DFT results

PET-OMat-S (machine-learned potential) gives Ce$_{2}$NAs [#156] an atomic volume of 26.2 Å^3/atom.
DFT-HSE06 gives WMo$_{3}$S$_{8}$ [#187] a theoretical E$_{g}$^dir of 1.956 eV.
DFT-r2SCAN gives Pb2Si [Imm2] (+0.75% uniaxial strain along [100]) a lattice constant a of 4.535 Å, a unit-cell parameter b of 13.65 Å, a length of lattice vector c of 6.520 Å, a volumetric mass density of 7.279 g/cm³, an average nearest-neighbor distance of 2.740 Å and a min. Pb–1NN distance of 2.689 Å.
DFT-r2SCAN predicts that MgTiO3 [Cm] has an atomic volume of 9.8 Å^3/atom. When MgTiO3 (R-3) is measured, the volume is 10.25 Å³/atom (diffraction).
PET-MAD-S 1.6 (machine-learned potential) gives HfMoN$_{2}$ [#164] an atomic volume of 11.1 Å^3/atom.
DFT-r2SCAN predicts that lithium metasilicate [#36] has a low-frequency dielectric constant of 6.0. In experiments on it, the static permittivity is 6.7 (1 kHz to 10 MHz).
PET-OMat-S (machine-learned potential) predicts that B$_{4}$PN$_{3}$ [#215] has an empirical-model Hv of 37.71 GPa, a polycrystalline longitudinal elastic wave velocity v$_{l}$ of 13.70 km s⁻¹, a transverse sound velocity v$_{t}$ of the polycrystalline aggregate of 8.739 km s⁻¹ and a Debye temperature (elastic) of 1469 K.
DFT-PBEsol predicts that zircon (ZrSiO$_{4}$) (uniaxial strain ∥ [001]: -0.75%) (remark: doubtful: the differences between the cells may be largely numerical noise or rounding) has a harmonic mean of the directional hole effective masses of 2.181 m_0.
DFT-PBEsol gives SnGe$_{4}$Te$_{5}$ [#8] (uniaxial strain ∥ [100]: -1.2%) (remark: doubtful) an atomic volume of 26.9 Å^3/atom.
GFN1-xTB (tight binding) predicts that RuCo$_{3}$Si$_{8}$ [#12] (under an applied pressure of 1.5 GPa) has an atomic volume of 14.2 Å^3/atom.
DFT-PBEsol predicts that NiZnTi$_{2}$O$_{6}$ [#146] (uniaxial strain ∥ [1$\bar{1}$00]: -3%) has an atomic volume of 9.9 Å^3/atom.
DFT-PBEsol gives manganese metagermanate ilmenite (remark: doubtful) a theoretical E$_{gap}$ of 1.06 eV.